Computed values

## trigonal AlCu$_{2}$GaO$_{4}$ (P$\bar{3}$m1, no. 164)
PBEsol results
atomic volume: 10 Å^3/atom

## Sr2TiNbO6 (P4/mmm), -3% biaxial strain in the (001) plane
r2SCAN results
lowest zone-center optical phonon frequency (negative if imaginary): -148.7 cm⁻¹

## trigonal GeS$_{3}$SeSn (P3m1, no. 156)
PET-OMAD-S+D3(BJ) (machine-learned potential) results
remark: without LO-TO splitting
highest-frequency Γ mode without LO–TO splitting: 368 cm⁻¹

## monoclinic MgO$_{4}$Sn$_{3}$ (Cm, no. 8), under uniaxial strain of +2.4% in the [001] direction
PBE0@PBE results
calculated lowest direct bandgap: 2.753 eV

## rhombohedral potassium lutetium tetrafluoride (R$\bar{3}$m, no. 166)
PET-MAD-S 1.6 (machine-learned potential) results
atomic volume: 15 Å^3/atom

## orthorhombic Ga$_{2}$InSb$_{3}$ (Imm2, no. 44)
LDA results
ΔE$_{f}$: -0.1 eV per atom

## LaFeSi (P4/nmm), +1% uniaxial strain along [110]
PBEsol results
average lateral strain: -0.273 %

## monoclinic GePt$_{2}$Ru$_{2}$Si$_{3}$ (Pm, no. 6)
PET-OMat-S (machine-learned potential) results
modulus of rigidity (Hill average): 91.01 GPa
E$_{Hill}$: 235.0 GPa

## zinc-blende aluminum monophosphide (F$\bar{4}$3m, no. 216), +1.2% isotropic strain within the (110) plane
GW (G0W0@PBE) results
calculated band-gap energy: 2.3 eV
measured: unstrained AlP (F-43m): band gap 2.45 eV (300 K, indirect absorption edge)

## γ-molybdenum monocarbide, pressurized to 3 GPa
LDA results
electronic density of states near the Fermi level (within about 0.2 eV): 0.207 states/eV per atom
Fermi velocity averaged over the Fermi surface: 5.802 10⁵ m/s

## tetragonal KLaO$_{6}$Ti$_{2}$ (P4/mmm, no. 123)
LDA results
average electron effective mass: 0.54 m_0

## hexagonal F$_{2}$KNSn$_{2}$ (P$\bar{6}$m2, no. 187), pressurized to 2 GPa
rev-vdW-DF2 results
atomic volume: 18 Å^3/atom

## Nb2TiWO8 (Cm), +1.5% uniaxial strain along [001]
r2SCAN results
distance from Ti to its farthest first-shell neighbor: 2.274 Å
average lateral strain: -0.234 %

## trigonal Mo$_{2}$SeTe$_{3}$ (P3m1, no. 156)
rev-vdW-DF2 results
a-axis lattice constant: 3.476 Å
unit cell dimension c: 13.79 Å
ρ$_{calc}$: 7.522 g/cm^3
avg. NN distance r$_{NN}$: 2.672 Å
shortest Se–X distance (X in the first shell): 2.569 Å
distance from Se to its farthest first-shell neighbor: 2.569 Å

## orthorhombic Fe$_{3}$Mo$_{3}$Sn$_{2}$ (Amm2, no. 38), under uniaxial strain of -1.2% in the [001] direction
PBEsol results
a-axis lattice constant: 4.480 Å
cell parameter along the b axis: 5.532 Å
unit cell dimension c: 9.747 Å
ρ$_{calc}$: 9.524 g/cm^3
avg. NN distance r$_{NN}$: 2.588 Å
shortest Sn–X distance (X in the first shell): 2.711 Å

## monoclinic HgS$_{2}$Zn (Cm, no. 8), under uniaxial strain of -1.5% in the [010] direction
LDA results
calculated lowest direct bandgap: 0.540 eV

## K2GaBO4 (F-43m)
PET-OMAD-S (machine-learned potential) results
lowest zone-center optical phonon frequency (negative if imaginary): -206.2 cm⁻¹

## vacancy-ordered double perovskite cesium chlorostannate, -0.75% isotropic strain within the (001) plane
AM05 results
atomic volume: 34 Å^3/atom
measured: unstrained Cs2SnCl6 (Fm-3m): volume 30.97 Å³/atom (diffraction)

## inverse spinel Mg2SnO4 (Imma), +4.5% shear strain between [010] and [001]
HSE06@PBE results
calculated band-gap energy: 4.1 eV

## hexagonal CoCu (P$\bar{6}$m2, no. 187), +2% strain along the [11$\bar{2}$0] axis, no transverse cell relaxation
PBEsol results
remark: doubtful
σ (uniaxial, tension positive): 6.088 GPa

## trigonal C$_{3}$HfNbTa (P3m1, no. 156)
r2SCAN results
electronic density of states near the Fermi level (within about 0.4 eV): 0.266 states/eV per atom

## trigonal AlNiPt (P3m1, no. 156)
PBEsol results
calculated band-gap energy: 0.0 eV

## SnPb2CGe2 (P3m1)
PBE results
atomic volume: 27 Å^3/atom

## trigonal CO$_{4}$Si (P$\bar{3}$m1, no. 164)
SevenNet-l3i5 (machine-learned potential) results
ΔE$_{f}$: -1.4 eV per atom